| Compound | Space group | observed | Theory | Volume [Å³/atom] |
|---|---|---|---|---|
| V$_2$CrTe$_4$ | Cm | - | DFT-r2SCAN | 24.8 |
| Ag$_6$V$_2$O$_{13}$As$_2$ | C2/c | - | DFT-r2SCAN | 13.2 |
| C$_{36}$H$_{30}$As$_2$N$_2$O$_4$Pd | P$\bar{1}$ | - | r2SCAN+rVV10 | 10.3 |
| Cu$_4$CsSe$_3$ | P4/mmm | - | DFT-r2SCAN | 21.1 |
| Cu$_2$MgYSi$_2$ | P$\bar{3}$m1 | - | DFT-r2SCAN | 16.4 |
| AlPtTcTi | F$\bar{4}$3m | - | DFT-r2SCAN | 14.4 |
| PuSr$_2$NaO$_6$ | P2$_1$/c | - | DFT-r2SCAN | 14.7 |
| Cu$_2$MgGe | Cmcm | - | DFT-r2SCAN | 15.0 |
| Rb3YU2Te6 | C2/m | - | r2SCAN+rVV10 | 38.4 |
| Ru$_2$Mg$_3$Y$_4$ | P2/m | - | DFT-r2SCAN | 25.1 |
| C2H2AgN7O4 | P212121 | volume 11.46 Å³/atom (173 K, diffraction) | r2SCAN+rVV10 | 11.0 |
| CoMnHf$_2$ | P4/mmm | - | DFT-r2SCAN | 15.6 |
| V$_4$AgS$_8$ | C2/m | - | DFT-r2SCAN | 19.0 |
| AuCu$_6$Pd$_{12}$ | R$\bar{3}$ | - | DFT-r2SCAN | 14.1 |
| Pd$_2$RhNi | Cm | - | DFT-r2SCAN | 13.8 |
| NpMgKTe$_3$ | P2$_1$/m | - | r2SCAN+rVV10 | 36.7 |
| PtY$_2$Si$_3$ | P6/mmm | - | DFT-r2SCAN | 19.5 |
| Hg$_2$KBr$_5$ | P2$_1$/m | - | r2SCAN+rVV10 | 32.8 |
| AlAu$_6$Ag$_5$ | Cmmm | - | DFT-r2SCAN | 17.1 |
| Ho$_2$OSeF$_2$ | P6$_3$/m | - | DFT-r2SCAN | 15.5 |
| Be$_{13}$Dy | Fm$\bar{3}$c | - | DFT-r2SCAN | 9.4 |
| C$_{10}$H$_{10}$O$_4$ | P2$_1$/c | volume 10.31 Å³/atom (293 K, diffraction) | r2SCAN+rVV10 | 9.3 |
| Al$_3$RuY$_2$ | P6$_3$/mmc | - | DFT-r2SCAN | 19.2 |
| RhCoTeO$_6$ | P$\bar{3}$1c | - | r2SCAN+U | 11.0 |
| Cu$_6$CaSb$_4$ | P$\bar{6}$ | - | DFT-r2SCAN | 18.4 |
| Sn$_2$PtPdTi$_2$ | Pm | - | DFT-r2SCAN | 19.7 |
| Cr$_2$MnK$_2$Te$_6$ | C2/m | - | r2SCAN+rVV10 | 30.9 |
| In$_3$Y$_5$Sr | P6$_3$/mcm | - | DFT-r2SCAN | 29.4 |
| SrMg2Zn | Cmcm | - | DFT-r2SCAN | 26.8 |
| Mg$_5$Sc$_7$ | Cm | - | DFT-r2SCAN | 24.1 |
| ordered Rb$_{0.5}$Li$_{0.5}$NpS$_2$ | Cmcm | - | DFT-r2SCAN | 25.7 |
| VTaBr$_6$ | P$\bar{3}$1m | - | r2SCAN+U+rVV10 | 28.7 |